Crystal & Space group & Case & Functional & Remark & Result & measured \\
\hline
TiTaMoAl & F-43m & - & SOGGA & doubtful & mean Fermi velocity 2.378 10⁵ m/s & - \\
TiV2Ru & F-43m & at 9 GPa & PET-MAD-S 1.6 (machine-learned potential) & without LO-TO splitting & top optical phonon 293 cm-1 & - \\
Na$_{2}$HgTe$_{2}$ & I4/mmm, tetragonal & - & r2SCAN & - & onset of strong absorption (10 per μm) 2.975 eV; reflectance at 589 nm 19.86 %; refractive index at 589 nm 2.600; extinction coefficient at 589 nm 0.134; refractive index at 193 nm 1.401; extinction coefficient at 193 nm 1.731 & - \\
MgCdHgSe$_{3}$ & P3m1, trigonal & - & PBEsol & - & elastic constant C33 76.41 GPa; elastic constant C44 12.72 GPa; Poisson's ratio (Hill average) 0.366; longitudinal speed of sound in a polycrystal 3.492 km/s; transverse speed of sound in a polycrystal 1.605 km/s; elastic Debye temperature 177.8 K & - \\
Nb5Ru3 & P4/mmm & - & PBEsol & without LO-TO splitting & top optical phonon 235 cm-1 & - \\
AuCuAl & P3m1, trigonal & - & r2SCAN & - & density of states within about 0.2 eV of the Fermi level 0.241 states/eV per atom; mean Fermi velocity 10.67 10⁵ m/s; Drude plasma energy (mean over directions) 7.785 eV; Drude plasma energy (in the basal plane) 8.114 eV; Drude plasma energy (along c) 7.081 eV; resistivity times mean free path, ρλ (mean over directions) 9.737 10⁻¹⁶ Ω m² & - \\
Rb2AcBiS4 & P2/m & - & r2SCAN & - & volume 31.0 Å³/atom & - \\
RbKPdC$_{2}$ & P3m1, trigonal & - & LDA & - & volume 23.3 Å³/atom & - \\
CsLi2BiBr6 & R-3 & - & PBEsol & - & volume 35.8 Å³/atom & - \\
LaCoCd$_{5}$ & P4/mmm, tetragonal & - & PET-OMat-S (machine-learned potential) & - & lowest optical phonon at the zone centre (negative if imaginary) 31.40 cm⁻¹ & - \\
CaAg$_{2}$SiSeS$_{3}$ & P1, triclinic & - & LDA & doubtful: it relaxed to a cell whose proportions differ from the given one's by over 8% & energy of formation -0.86 eV/atom & - \\
ZrNbSn & I4/mmm & +2% biaxial strain in the (110) plane & HSE06 & - & volume 21.7 Å³/atom & - \\
LaGa$_{3}$ & Pmmn, orthorhombic & - & r2SCAN & - & electron-phonon coupling constant λ 0.428; electrons' mean free path at 300 K 8.421 nm & - \\
Ruddlesden-Popper dibarium stannate & - & -1.6% biaxial strain in the (001) plane & PBEsol & without LO-TO splitting & top optical phonon 663 cm-1 & - \\
LaCaSi$_{4}$ & I-4m2, tetragonal & on the lattice of SrCaSi4 & HSE06 & - & density of states within about 0.2 eV of the Fermi level 0.305 states/eV per atom & - \\
BeTe (beryllium telluride) & F-43m, cubic & - & r2SCAN & - & calculated band gap 2.38 eV & band gap 2.8 eV (indirect) \\
Ag$_{2}$GeS$_{3}$ & Cmc2$_{1}$, orthorhombic & - & AM05 & - & calculated smallest direct gap 0.641 eV & smallest direct gap 2.13 eV (powder, UV-vis diffuse reflectance) \\
α-ThSi2-type lanthanum digermanide & I4$_{1}$/amd, tetragonal & - & HSEsol & - & density of states within about 0.2 eV of the Fermi level 0.285 states/eV per atom & - \\
TiSnSe$_{4}$ & C2/m, monoclinic & +2.4% biaxial strain in the (100) plane & HSE06+D3(BJ) & - & volume 23.3 Å³/atom & - \\
ordered In$_{0.8}$Al$_{0.2}$P$_{0.8}$Sb$_{0.2}$ & R3m, rhombohedral & - & PET-OMat-S (machine-learned potential) & - & bulk modulus 56 GPa & - \\
ordered Rb$_{0.5}$Na$_{0.5}$ZnAs & P-3m1, trigonal & on the lattice of RbNaZn2P2 & LDA (VWN) & - & calculated smallest direct gap 0.331 eV & - \\
ordered Sr$_{0.5}$Ca$_{0.5}$Mn$_{2}$P$_{2}$ & Cmmm, orthorhombic & - & LDA & - & density of states within about 0.4 eV of the Fermi level 0.859 states/eV per atom; spin polarisation near the Fermi level -28.95 %; largest spin moment on one atom 1.012 μB & - \\
ReRh$_{2}$ & Cmcm, orthorhombic & -2% biaxial strain in the (010) plane & r2SCAN & - & longest distance from Re to its first shell of neighbours 2.744 Å; strain normal to the (010) plane 1.460 % & - \\
ordered In$_{0.4}$Ga$_{0.4}$Al$_{0.2}$As & I-4m2, tetragonal & - & HSE06 & - & calculated smallest direct gap 1.065 eV & - \\
SrS$_{3}$ (strontium trisulfide) & Aea2, orthorhombic & on the lattice of BaS3 & HSE06 & - & calculated band gap 2.30 eV & - \\
HgZn$_{2}$Te$_{3}$ & P3m1, trigonal & - & PET-OMAD-S (machine-learned potential) & - & lowest optical phonon at the zone centre (negative if imaginary) 22.91 cm⁻¹ & - \\
Cs$_{2}$KI$_{3}$ & P-3m1, trigonal & - & PBEsol & - & elastic Debye temperature 102.6 K & - \\
AuAlS$_{2}$ & I-42d, tetragonal & - & DD-PBE0 & - & calculated smallest direct gap 1.856 eV & - \\
ZrSe$_{2}$ (zirconium(IV) selenide) & R-3m, rhombohedral & - & optB88-vdW & - & lowest optical phonon at the zone centre (negative if imaginary) 97.55 cm⁻¹ & - \\
fcc Ir & Fm-3m & +1.6% uniaxial strain along [110], other dimensions held & vdW-DF-cx & - & calculated band gap 0.00 eV & unstrained Ir (fcc, Fm-3m): band gap 0 eV (a metal, no gap) \\
ZnCdAl2I8 & P1 & - & r²SCAN+D3(BJ) & without LO-TO splitting & top optical phonon 384 cm-1 & - \\
Be2Sn2P3As & C2 & -1.2% biaxial strain in the (001) plane & HSE06 & - & calculated band gap 1.50 eV & - \\